We ran SevenNet-l3i5 (machine-learned potential) on AlAgPtIr (P4mm) and found that its heat of formation is -0.28 eV atom⁻¹. We ran r2SCAN on Zr5CN4 (I4/m) (remark: doubtful) and found that its average volume per atom is 12.3 Å³ per atom. When Co2BeSi (Fm-3m) is calculated with PET-OMat-S (machine-learned potential), the average volume per atom is 9.6 Å³ per atom. When ordered Mg0.5Zn0.5O (P4mm) (-1.5% uniaxial deformation along [001]) is calculated with PET-OMAD-S (machine-learned potential), the average volume per atom is 9.5 Å³ per atom. We ran LDA on ordered Si0.5Ge0.5 (P3m1) and found that its computed band-gap energy is 0.37 eV. Experiment gives Si0.5Ge0.5 (alloy, amorphous) an optical gap of 1.43 eV (film, hydrogenated a-Si,Ge:H, about 50 at.% Ge, magnetron sputtered, Tauc plot). We ran PBEsol on SnZrO4 (C2) ((001) biaxial strain, ε = +1%) and found that its average electron effective mass is 0.78 m_e. When Pd2CaSi2 (I4/mmm) is calculated with SevenNet-0 (machine-learned potential), the average volume per atom is 17.7 Å³ per atom. We ran PBEsol0 on AuAsP2O7 (C2) and found that its computed direct gap Eg,dir is 4.819 eV. When VTiBa2S6 (P-3m1) ((0001) biaxial strain, ε = -2%) is calculated with PBEsol (remark: doubtful), the electronic density of states near the Fermi level (within about 0.2 eV) is 0.357 states/eV per atom and the spin polarisation in the vicinity of the Fermi level is 52.22 %. When tantalum pentoxide (Ta2O5) (Cmmm) ((001) biaxial strain, ε = -1.6%) is calculated with PBEsol, the direction-averaged hole mass mh (harmonic mean) is 2.012 m_e. When Al3GaIn2P6 (P3m1) is calculated with GFN1-xTB (tight binding), the compression modulus is 70 GPa. We ran PBEsol on ZnSnO2 (C2/m) and found that its heat of formation is -1.11 eV atom⁻¹. We ran revTPSS on HfSiC2 (P3m1) (remark: doubtful) and found that its average electron effective mass is 0.63 m_e. We ran PBEsol on ordered AgGa0.5Al0.5O2 (C2/m) (remark: doubtful) and found that its mean high-frequency relative permittivity is 6.151 and its direction-averaged n(0) is 2.480. We ran PET-OMAD-S+D3(BJ) (machine-learned potential) on 2H-tungsten diselenide ((0001) biaxial strain, ε = -2.4%) and found that its E_strain is 18.18 meV per atom and its mean in-plane normal stress in the tension-positive convention is -6.598 GPa. We ran r2SCAN on Ag2CuSn (Pm) (-1.2% biaxial strain in the (001) plane) (remark: doubtful) and found that its E_strain is 1.250 meV per atom. We ran PBEsol on ordered Ga0.25Al0.75As (Amm2) (+1.5% uniaxial deformation along [100]) and found that its unit-cell parameter a is 4.074 Å, its cell parameter along the b axis is 8.020 Å, its unit-cell parameter c is 11.25 Å, its density ρ is 4.070 g/cc, its average distance from each atom to its closest neighbor is 2.456 Å and its d_min(Ga–first shell) is 2.458 Å. We ran PET-OMAD-S (machine-learned potential) on AlGaInSb3 (P1) (P1 site ordering, fraction of unlike pairs = 62%) and found that its average volume per atom is 30.7 Å³ per atom. We ran optB88-vdW on tetragonal WSi2 (I4/mmm) (-2.25% uniaxial strain along [100], other dimensions held) and found that its electronic density of states near the Fermi level (within about 0.2 eV) is 0.102 states/eV per atom, its E_strain is 9.143 meV per atom and its σ (uniaxial, tension positive) is -9.707 GPa. We ran vdW-DF-cx on monoclinic hafnium oxide (P21/c) and found that its computed direct gap Eg,dir is 4.077 eV. As measured, HfO2 (P21/c) has a smallest direct gap of 5.61 eV (monoclinic, powder, 300 K, diffuse reflectance). When L12 Pb3La (Pm-3m) is calculated with PET-OMat-S (machine-learned potential), the average volume per atom is 30.9 Å³ per atom. Experiment gives it a volume of 30.16 Å³/atom (diffraction). We ran MACE-MPA-0 (machine-learned potential) on MoRuNb (P3m1) and found that its single-crystal elastic constant C44 is 71.78 GPa, its Poisson's ratio (Hill) is 0.380, its longitudinal sound velocity vl (polycrystalline) is 5.953 km/s, its isotropic aggregate VS is 2.620 km/s and its θD^el is 349.6 K. When an atomically thin sheet of NiRuCl6 (biaxially strained in plane by +1%) is calculated with RPBE, the computed band-gap energy is 0.42 eV. We ran HSE06 on TaTiO4 (P-421m) ((001) biaxial strain, ε = -1.5%) and found that its computed band-gap energy is 1.79 eV.